Rh2In2Sn [P-3m1] by HSE06 (remark: without LO-TO splitting) -> ω_max(Γ) 197 1/cm
InAlS2 [C2/c] by r²SCAN -> Voigt–Reuss–Hill shear modulus 10.73 GPa, VRH Young's modulus 27.70 GPa, ν_VRH 0.291, longitudinal sound velocity v_l (polycrystalline) 3.249 km s⁻¹, speed of sound (shear waves, polycrystal) 1.764 km s⁻¹
ZrSi2 [Cmcm], +3% uniaxial strain along [100] by PBEsol -> lowest ω_opt(Γ) (< 0 if imaginary) 146.0 1/cm
SrMoO4 [C2/c], on the lattice of HgMoO4 by r²SCAN -> calculated band-gap energy 3.4 eV
Cd3ZnSe4 [R3m], at 2 GPa by HSE06 -> calculated E_g^dir 1.636 eV
AlNb2GaSb2 [P-4m2] by HSE06 (remark: without LO-TO splitting) -> ω_max(Γ) 305 1/cm
Ge3Si [P-6m2] by r²SCAN -> formation energy 0.0 eV atom⁻¹
InAlSe2Te [Cm], +1.6% biaxial strain in the (001) plane, other dimensions held by HSE06+D3(BJ) -> total energy per atom referenced to zero strain 5.186 meV per atom, average in-plane stress (tensile positive) 2.076 GPa
dhcp Au by PBEsol (remark: without LO-TO splitting) -> ω_max(Γ) 151 1/cm
WTiGeSi3 [P4/mmm] by r²SCAN -> volume per atom 14 Å³/atom
Ta3Au2 [I4/mmm] by WC -> electronic density of states near the Fermi level (within about 0.2 eV) 0.607 states/eV per atom
TiSi3C4 [P3m1], +2.4% uniaxial strain along [0001] by GFN1-xTB (tight binding) -> calculated E_g^dir 0.847 eV
InGe [Fd-3m] by HSE06 (remark: doubtful) -> mean Fermi speed 9.537 10⁵ m/s
HfMoGe2 [Imm2] by PET-OMat-S (machine-learned potential) -> incompressibility 132 GPa
cubic GaN, at 4 GPa by HSE06 -> calculated E_g^dir 3.202 eV; vs experiment: GaN (cubic, F-43m) at ambient pressure: band gap = 3.3 eV
KNa2Sb [Fm-3m] by GW (G0W0@PBE) -> calculated band-gap energy 1.7 eV; vs experiment: band gap = 1.0 eV
ZrIrAuZn [I-4m2] by r²SCAN+D3(BJ) -> electronic density of states near the Fermi level (within about 0.2 eV) 0.265 states/eV per atom, mean Fermi speed 2.948 10⁵ m/s
La6As3P [Cm], +1% uniaxial strain along [100] by BEEF-vdW -> calculated band-gap energy 0.0 eV
Ca2ScNbO6 [Fm-3m] by HSE06 -> calculated E_g^dir 4.342 eV
Rb2Li2ThO4 [C2/m] by LDA -> volume per atom 16 Å³/atom
anti-ThCr2Si2-type La2BiO2, +1.12% shear strain between [001] and [100] by PBEsol (remark: without LO-TO splitting) -> ω_max(Γ) 435 1/cm
monoclinic AgCNS, at 4 GPa by PBEsol -> lattice parameter along the a axis 8.189 Å, b 7.662 Å, c 7.756 Å, D_calc 4.530 g cm⁻³, mean NN distance 1.518 Å, shortest C–neighbor distance in the first coordination shell 1.171 Å; vs experiment: AgCNS (C2/c): a = 8.774, b = 7.972, c = 8.182 Å (X-ray diffraction, on the paper's own axes); AgCNS (C2/c) at ambient pressure: density = 3.746 g/cm³
IrPt2Pd [P4/mmm], on the lattice of CoPt2Pd by r²SCAN+rVV10 -> mean Fermi speed 3.226 10⁵ m/s
Nb6VAl [Cmmm] by PET-MAD-S 1.6 (machine-learned potential) -> formation energy -0.1 eV atom⁻¹
D022 VAl3, +6.75% shear strain between [100] and [001] by PBEsol -> lowest ω_opt(Γ) (< 0 if imaginary) 214.2 1/cm
Au2TiAl [P4/mmm] by MS1 -> calculated band-gap energy 0.0 eV
Cs2GeF4Br2 [I4/mmm] by HSE06 -> calculated band-gap energy 5.4 eV
Ba4SeS3I4 [C2] by HSE06 -> formation energy -1.8 eV atom⁻¹
Cu3Ga2Al [P4/mmm] by r²SCAN-L -> electronic density of states near the Fermi level (within about 0.2 eV) 0.266 states/eV per atom
Ca2HgNAs [P4/mmm], on the lattice of Ca2HgNSb by PBEsol -> electronic density of states near the Fermi level (within about 0.2 eV) 0.297 states/eV per atom
IrB [P4/nmm] by r²SCAN -> volume per atom 11 Å³/atom
AlGaTe2 [P4/mmm] by AM05 (remark: doubtful) -> formation energy referenced to the Fm-3m phases of GaTe and AlTe -7.841 meV per atom